1. Ge<sub>2</sub>HgS<sub>2</sub>Te in P-3m1, under 4.5 GPa pressure: PBEsol volume 20.3 Å³/atom
2. MnFe5Pt2 in Pmmm: vdW-DF2 (remark: doubtful: it relaxed to a cell whose proportions differ from the given one's by over 8%) volume 14.3 Å³/atom
3. Cu<sub>6</sub>HfSb in P4/mmm: r2SCAN volume 14.2 Å³/atom
4. Fe2Co in Cmcm: LDA volume 10.5 Å³/atom
5. D022 Al<sub>3</sub>Nb, -2% equibiaxial strain in (110): HSE06 volume 15.2 Å³/atom
6. CaAs in P6<sub>3</sub>/mmc, initially wurtzite: LDA volume 31.0 Å³/atom [experiment: CaAs (P-62m): volume 26.39 Å³/atom (diffraction)]
7. SnZnCu<sub>2</sub>SeTe<sub>3</sub> in Ama2: r2SCAN volume 27.3 Å³/atom
8. PbZn2S3 in P3m1: r2SCAN volume 23.7 Å³/atom
9. In<sub>2</sub>Rh in Pnma: r2SCAN+D3(BJ)-ATM volume 19.4 Å³/atom
10. LaK<sub>2</sub>SbTe<sub>3</sub>S in Pm: PBEsol volume 34.1 Å³/atom
11. IrY<sub>6</sub>O<sub>12</sub> in R-3: PBEsol volume 13.3 Å³/atom
12. Y2Pt4ZnGa3 in P-4m2, -2.4% uniaxial strain along [110]: SevenNet-0 (machine-learned potential) volume 18.5 Å³/atom
13. Al<sub>4</sub>Ni<sub>2</sub>Pt in R-3m: r2SCAN volume 15.0 Å³/atom
14. C<sub>40</sub>H<sub>24</sub>S<sub>2</sub> in P-1, under 3 GPa pressure: rVV10 volume 8.8 Å³/atom [experiment: C40H24S2 (P-1) at ambient pressure: volume 10.57 Å³/atom (200 K, diffraction)]
15. Mn<sub>2</sub>B in I4/mcm, under 8 GPa pressure: PBEsol volume 8.3 Å³/atom [experiment: Mn2B (I4/mcm) at ambient pressure: volume 9.29 Å³/atom (diffraction)]
16. Zn<sub>2</sub>GeAs<sub>3</sub> in Cm: MACE-MPA-0 (machine-learned potential) volume 23.6 Å³/atom
17. Hg2ZnSb2 in P3m1, +1% biaxial strain in the (0001) plane: PET-OMAD-S (machine-learned potential) volume 25.2 Å³/atom
18. Ga<sub>2</sub>SrO<sub>4</sub> in Pnma: r2SCAN volume 11.1 Å³/atom [experiment: Ga2SrO4 (P21/c): volume 14.42 Å³/atom (diffraction)]
19. SnGe<sub>3</sub> in R3m, under 1.5 GPa pressure: PET-OMat-S (machine-learned potential) volume 26.3 Å³/atom
20. PbCo<sub>2</sub>V in Fm-3m: HSE06 (remark: doubtful: the cell isn't fully relaxed) volume 14.4 Å³/atom
21. Hf2CrMn3 in R-3m, +1.2% biaxial strain in the (10-10) plane: PBEsol volume 14.0 Å³/atom
22. Ir<sub>2</sub>Mo<sub>5</sub>Ni in P-4m2: PBEsol volume 14.6 Å³/atom
23. GaSc<sub>2</sub>Sb in Cmcm: HSE06 volume 22.8 Å³/atom
24. Au<sub>7</sub>Mn<sub>5</sub> in C2/m: PBEsol volume 15.8 Å³/atom
25. SbGaS3 in R3m: r2SCAN+D3(BJ) volume 21.3 Å³/atom
26. Ni<sub>4</sub>Co<sub>5</sub>Rh in P3m1: r2SCAN volume 11.1 Å³/atom
27. W2MoSe6 in P-6m2: rev-vdW-DF2 volume 21.2 Å³/atom
28. CuAg<sub>7</sub> in Fm-3m: r2SCAN volume 16.6 Å³/atom
29. Cu<sub>2</sub>UAs<sub>2</sub> in P-3m1: MACE-MPA-0 (machine-learned potential) volume 18.9 Å³/atom
30. Pb<sub>2</sub>O<sub>3</sub> in R-3: vdW-DF-C09 (remark: doubtful: it relaxed to a cell whose proportions differ from the given one's by over 8%) volume 16.6 Å³/atom [experiment: Pb2O3 (P21/c): volume 15.28 Å³/atom (diffraction)]
31. Zr<sub>5</sub>Te<sub>4</sub> in I4/m, +1% [100] uniaxial strain: r2SCAN volume 25.5 Å³/atom [experiment: unstrained Zr5Te4 (I4/m): volume 24.74 Å³/atom (293 K, diffraction)]
32. LaCuAg3Si2 in Amm2, -3% biaxial strain in the (001) plane: PBEsol volume 17.2 Å³/atom